First-principles data

Compound  Symmetry  Case  Theory  Remark  Result  experimental value
MoPt₃  P4/mmm  neutral Pt vacancy (next to 12 Pt), 36-atom supercell, Mo-rich conditions  DFT-LDA  doubtful: it includes the strain energy of another functional's geometry  formation enthalpy 1.48 eV  -
CrIr₃  Pm-3m  Pt-for-Cr substitution, 25% Pt-doped  DFT-LDA  -  density of states within about 0.4 eV of the Fermi energy 0.938 states/eV per atom; spin polarization near the Fermi level 10.38 %; net spin magnetic moment per cell 2.288 Bohr magnetons; maximum atom-resolved spin moment 1.074 Bohr magnetons  -
CuHgSeBr  Pmma  -  r2SCAN meta-GGA  -  lattice constant a 10.03 Å; cell parameter along the b axis 4.283 Å; c-axis lattice parameter 9.748 Å  a = 10.201, b = 4.312, c = 9.256 Å (diffraction, on the paper's own axes)
PuS  Fm-3m  -  r2SCAN meta-GGA  -  magnetic moment per atom 2.89 μB/atom  -
MgV₂P₂O₁₀  C2/m  Fe-for-vanadium substitution, substituted fraction x = 1/6  HSE06 hybrid DFT  -  energy of substitution 4.88 eV  -
LiO  P-6m2  (11-20) surface, film thickness 6.2 Å  HSE12  -  ionization potential 5.09 eV  -
FeGa₅  I4/mcm  Zn-for-Ga substitution (2-fold site), substituted fraction x = 1/20  HSE12s  -  density of states within about 0.4 eV of the Fermi energy 0.278 states/eV per atom; spin polarization near the Fermi level -23.22 %; maximum atom-resolved spin moment 3.090 Bohr magnetons  -
HfTiAsP  P6₃mc  -  HSE06 hybrid DFT  -  density of states within about 0.4 eV of the Fermi energy 0.248 states/eV per atom  -
In4BSb5  Cm  Ga substituting for In (site 1 of 2), 1 in 12  r2SCAN meta-GGA  -  energy of substitution 0.02 eV  -
Fe₃Co₂Ni₃  P4mm  (110) surface, film thickness 6.9 Å  DFT (PBEsol)  -  magnetic moment per atom 1.69 μB/atom  -
MgVF₆  R-3  neutral Mg vacancy, 32-atom supercell  DFT (PBEsol)  -  density of states within about 0.4 eV of the Fermi energy 0.308 states/eV per atom; spin polarization near the Fermi level 93.39 %; net spin magnetic moment per cell 2 Bohr magnetons; maximum atom-resolved spin moment 0.730 Bohr magnetons  -
FrLi2As  Pmmn  -  HSE06 hybrid DFT  -  lattice constant a 4.502 Å; cell parameter along the b axis 7.138 Å; c-axis lattice parameter 6.875 Å; ρ 4.687 g/cm3; nearest-neighbor distance averaged over all atoms 2.847 Å; shortest interatomic distance d_min 2.613 Å  -
MgAs2  -  (001) film, about 8 Å thick, with P for the outermost As  HSE06 hybrid DFT  -  computed direct band gap 1.771 eV  -
YAl₃O₆  -  (100)-cut slab, around 10 Å in thickness, indices relative to the ordered structure's axes, outermost Al exchanged for Lu  DFT (PBEsol)  -  computed direct band gap 0.814 eV  -
Heusler MgPd₂Sb  -  (110) surface, film thickness 4.6 Å  MGGAC  -  work function φ 4.17 eV  -
MnFe₂Ga  Immm  (010) surface, film thickness 8.0 Å  HISS  doubtful  work function φ 4.37 eV  -
Sr2SnO4  Cmce  -  DFT (PBEsol)  doubtful  directionally averaged hole effective mass (harmonic mean) 4.323 m0  -
CoOsF6  R-3  (11-20) surface, 5.2 Å film  DFT (PBEsol)  -  maximum atom-resolved spin moment 2.611 Bohr magnetons  -
Ti₂MnF₉  P-3m1  -  r2SCAN meta-GGA  -  formation energy -3.49 eV/atom  -
Sc₄InGaN₂  P-6m2  neutral N self-interstitial, 32-atom supercell  HSE06 hybrid DFT  -  density of states within about 0.4 eV of the Fermi energy 0.353 states/eV per atom  -
MnFe₃Co  Cmmm  (010) surface, film thickness 9.9 Å  HISS  -  magnetic moment per atom 2.79 μB/atom  -
Sc₃NiZn₂  Cmmm  (010) surface, film thickness 20.6 Å  DFT (PBEsol)  -  work function φ 3.95 eV  -
BeCdSe₂  I-42d  (110) surface, film thickness 4.0 Å  SCAN  -  ionization potential 6.45 eV  -
AuAgSn₂  P2₁/m  -  BEEF-vdW  doubtful: it includes the strain energy of another functional's geometry  formation energy 0.01 eV/atom  -
Sn₅Ge₃O₈  Pmm2  two-dimensional (2D) nanosheet, number of layers: 2  r2SCAN+rVV10  -  computed bandgap energy 0.63 eV  -
MnAu₂Ag₆  C2/m  (001) surface, film thickness 12.1 Å  DFT (PBEsol)  doubtful  spin polarization near the Fermi level -15.68 %  -
Dy2AuAl6Si4  R-3m  (10-11) surface, 3.6 Å film  DFT (PBEsol)  not the ground state  work function φ 4.22 eV  -
SrPtH₄  Immm  neutral Pt vacancy, 36-atom supercell  AM05  -  computed largest spacing between adjacent energy levels near the Fermi level 1.933 eV; computed energy separation between the highest filled and lowest empty states 0.000 eV  -
Ru₃B  Cmcm  (110) surface, film thickness 10.6 Å  HSE06 hybrid DFT  -  work function φ 4.41 eV  -
Cs2MgCl4  I4/mmm  (100) surface, 12.6 Å film  LAK  -  ionization potential 6.06 eV  -
AgAuSn  F-43m  neutral Sn vacancy, 24-atom cell  HSE12s  -  density of states within about 0.4 eV of the Fermi energy 0.370 states/eV per atom  -
Rb₂CaZn₂S₄  C2/m  (010) surface, film thickness 7.9 Å  r2SCAN meta-GGA  -  electron affinity (EA) 2.31 eV  -